LiRhGa2 (Fm-3m): calculated and measured properties

Electron-phonon coupling
- measured: 0.52 (polycrystal, by McMillan's formula, inverted McMillan formula from Tc and the Debye temperature)
- calculated, linear response in PBEsol: 0.73

Superconducting temperature
- measured: 2.4 K (by heat capacity and magnetic susceptibility, on a polycrystal)
- calculated, isotropic Eliashberg theory in PBEsol: 3.5 K
- calculated, anisotropic Eliashberg theory in PBEsol: 3.7 K

Debye temperature
- measured: 320 K (polycrystal, calorimetric, T³ term of the low-temperature heat capacity)
- calculated, r2SCAN: 326 K

Band gap
- measured: 0 eV (a metal, no gap)
- calculated, r2SCAN: 0.00 eV
- calculated, revPBE: 0.00 eV
- calculated, LDA: 0.00 eV
- calculated, PBE: 0.00 eV
- calculated, LDA (VWN): 0.00 eV
- calculated, PBEsol: 0.00 eV
- calculated, revTPSS: 0.00 eV
- calculated, PBEsol+DMFT: 0.00 eV
- calculated, SG4: 0.00 eV
- calculated, MS2: 0.00 eV
- calculated, HSE06: 0.00 eV
- calculated, WC: 0.00 eV
- calculated, vdW-DF-cx: 0.00 eV
- calculated, rSCAN: 0.00 eV

Lattice constant a
- measured: 6 Å (single crystal, 295 K, single-crystal X-ray diffraction)
- calculated, r2SCAN: 6.007 Å
- calculated, PBEsol: 5.985 Å
- calculated, PBE: 6.082 Å

Volume
- measured: 13.55 Å³/atom (diffraction)
- calculated, AM05: 13.37 Å³/atom
- calculated, SG4: 13.42 Å³/atom
- calculated, PET-OMAD-S (machine-learned potential): 13.39 Å³/atom
- calculated, r2SCAN+rVV10: 13.41 Å³/atom
- calculated, MS2: 13.52 Å³/atom
- calculated, revTPSS: 13.36 Å³/atom
- calculated, r2SCAN: 13.55 Å³/atom
- calculated, PBE: 14.03 Å³/atom
- calculated, vdW-DF-cx: 13.87 Å³/atom
- calculated, PBEsol: 13.42 Å³/atom
- calculated, LDA: 13.13 Å³/atom
- calculated, PET-OMat-S (machine-learned potential): 14.05 Å³/atom
- calculated, rSCAN: 13.52 Å³/atom
- calculated, PW91: 14.1 Å³/atom